DFT (r2SCAN) run on ZrTaNb₄N₆ in C2/m, no. 12, under an applied pressure of 2.5 GPa finished: mean atomic volume = 10.9 A^3/atom
DFT (LDA) run on In₂GaAs₃ in P3m1, no. 156, P3m1 configuration, 33% heteroatomic pairs finished: mean atomic volume = 25.8 A^3/atom
PET-OMAD-S (machine-learned potential) run on TaC (tantalum(IV) carbide) in P6₃mc, no. 186 finished: mean atomic volume = 13.8 A^3/atom; vs measured: TaC (Fm-3m): volume 11.04 Å³/atom (diffraction)
SevenNet-0 (machine-learned potential) run on Ge₂STe in Cm, no. 8, (001) biaxial strain, ε = +2% finished: mean atomic volume = 26.7 A^3/atom